DFT results

Compound, Space group, System, Theory, Calculated band gap [eV], experimental value
rutile germanium dioxide, "P4_2/mnm, #136", under uniaxial strain of -0.75% in the [110] direction, HSE06+D3(BJ), 3.10, "unstrained GeO2 (rutile, P42/mnm): band gap 4.68 eV (10 K, optical absorption)"